At the DFT-PBE level, a (010) slab of MnP-type PtSi (slab thickness = 3.6 Å) shows a work function of 5.06 eV. When PtSi (Pnma) is measured, the work function is 4.97 eV.
According to DFT-PBEsol, a (100) slab of MgGeO3 (space group C2/m) (slab thickness = 21.3 Å) has a surface energy of 0.92 J/m².
At the PBE+D3 level, the (10-10) surface of wurtzite InN (space group P63mc) (12.3 Å film) shows an ionization potential of 5.12 eV.
According to DFT-PBEsol, a (110) slab of half-Heusler BiPtY (slab thickness = 9.5 Å) (remark: doubtful: the k-points may have missed a band edge, or a crossing of bands) has an ionization potential of 3.67 eV.
According to DFT-PBEsol, a (11-20) slab of IrRu (space group P-6m2) (slab thickness = 8.1 Å) has a work function of 4.85 eV.
According to DFT-PBE, a neutral bismuth vacancy (V(Bi)) (4-fold site) in BaPd2SbBi (space group Pmm2) (calculated in a cell of 30 atoms) has a density of states within about 0.4 eV of the Fermi level of 0.542 states/eV per atom.
At the DFT-PBEsol level, stannite SnCdCu2Se4 shows a calculated widest gap near the Fermi level of 0.422 eV and a calculated gap between filled and empty levels of 0.000 eV. As measured, it has a band gap of 0.96 eV.
According to DFT (LDA), a (001) slab of β-FeB (slab thickness = 8.0 Å) has a density of states within about 0.2 eV of the Fermi level of 0.650 states/eV per atom, a spin polarisation near the Fermi level of -36.17 % and a largest spin moment on one atom of 2.285 μB.
At the MACE-MPA-0 (machine-learned potential) level, Al2O3 (space group R-3) shows a formation energy of -3.11 eV per atom. As measured, Al2O3 (rhombohedral, R-3c) has a formation enthalpy of -1675.7 kJ/mol (298 K).
According to DFT-PBE, NbTaC2 (space group R-3m) has a lattice constant a of 3.166 Å and a lattice constant c of 15.51 Å.
According to DFT-PBEsol, neutral carbon on the tungsten site (C(W)) (site 2 of 2) in WSiC2 (space group P3m1) (pure-element reservoirs, 32-atom supercell) has a formation energy of 1.94 eV.
At the optB88-vdW level, a neutral aluminum vacancy (V(Al)) (4-fold site) in Al4CuPt (space group R-3m) (calculated in a cell of 24 atoms) shows a density of states within about 0.4 eV of the Fermi level of 0.326 states/eV per atom.
According to DFT-PBEsol, a (010) slab of Cr2Nb2CN (space group P21/m) (slab thickness = 9.1 Å) has a surface energy of 3.34 J/m².
At the DFT (LDA) level, a (100) slab of rutile VO2 (space group P42/mnm) (slab thickness = 9.2 Å) shows a net magnetic moment of 0.33 μB per atom.
At the revPBE+D3 level, a (110) slab of cubic CdTe (space group F-43m) (slab thickness = 6.8 Å) (remark: doubtful: it includes the strain energy of another functional's geometry) shows a surface energy of 0.45 J/m².
At the DFT-PBEsol level, the (010) surface of Fe2Co (space group Fmmm) (9.9 Å film) shows a density of states within about 0.2 eV of the Fermi level of 0.846 states/eV per atom, a spin polarisation near the Fermi level of -43.26 % and a largest spin moment on one atom of 2.695 μB.
At the DFT-r2SCAN level, Sn substituting for Sb in In4P2AsSb (space group P-42m) (1 in 4) shows a lattice constant a of 6.111 Å, a lattice constant c of 6.141 Å, a mean distance from the doped site to its 4 nearest neighbours of 2.729 Å and a change in volume per atom of 0.089 %.
According to DFT-r2SCAN, a two-dimensional (2D) nanosheet of Ti2Te2P has a density of states within about 0.4 eV of the Fermi level of 0.386 states/eV per atom.
At the DFT-PBE level, a neutral silicon vacancy (V(Si)) (next to 3 Mo, 5 Si and 2 W) in MoW2Si6 (space group C2/m) (calculated in a cell of 27 atoms) shows a density of states within about 0.4 eV of the Fermi level of 0.345 states/eV per atom.
At the DFT-HSE06 level, Mg2SSe (space group R3m) shows a calculated smallest direct gap of 3.582 eV.
According to PBE+D3(BJ), a neutral Mg vacancy in MgInAlO4 (space group Imma) (28-atom cell, from the pure elements) (remark: doubtful: it includes the strain energy of another functional's geometry) has a formation energy of 8.38 eV.
According to DFT-r2SCAN, a chlorine substitutional on sulfur (Cl(S)) (site 2 of 2) in Cd3S2Se (space group P3m1) (1 in every 8 substituted) has a substitution energy of 0.60 eV.
According to DFT-PBE, Zr2CN (space group P4/mmm) has a density of states at the Fermi level of 0.244 states/eV per atom and a mean Fermi velocity of 8.125 10⁵ m/s.
According to DFT-PBEsol, a (0001) thin film of TaGe2 (~11 Å thick, outermost Ge replaced by Si) has a mean distance to the nearest neighbour of 2.583 Å, a height between the outermost atoms of 9.179 Å and a distance from a replaced site to the nearest atom of the rest of the film of 2.688 Å.
According to vdW-DF2, a sheet of r-BN (space group R3m) (3 layers) (remark: doubtful) has an ionization potential of 5.88 eV.
According to DFT-PBE, Al2NP (space group Pmc21) has a lattice constant a of 3.493 Å, a lattice constant b of 6.077 Å, a lattice constant c of 5.651 Å, a density of 2.739 g/cm³, a mean distance to the nearest neighbour of 2.038 Å and a mean distance from Al to its 2 nearest neighbours of 1.958 Å.
According to DFT-r2SCAN, a (10-11) slab of Ca2N (space group R-3m) (slab thickness = 9.1 Å) has a mean distance to the nearest neighbour of 2.356 Å, a distance between the film's outermost nuclei of 7.418 Å and a shortest distance between two atoms of 2.311 Å.
According to DFT-PBEsol, the (110) surface of zinc-blende SiGe (space group F-43m) (17.7 Å film, hydrogen-capped) has an ionization potential of 4.40 eV.
At the MACE-MPA-0 (machine-learned potential) level, delafossite PdCoO2 (space group R-3m) shows a volume of 11.0 Å³ per atom.
At the DFT-PBEsol level, a (110) thin film of SnTiS4 (about 8 Å thick, orientation given in the ordered crystal's axes, with tellurium in place of the outermost sulfur) shows an ionization potential of 5.58 eV.
According to MEAM (force field), CuCo (space group C2/m) has a volume of 11.6 Å³ per atom.
At the DFT (LDA) level, an antimony substitutional on silicon (Sb(Si)) (site 1 of 2) in GeSi3O8 (space group Cmmm) (1 in every 6 substituted) (remark: doubtful) shows a net spin moment of the cell of 0.239 μB and a largest spin moment on one atom of 0.074 μB.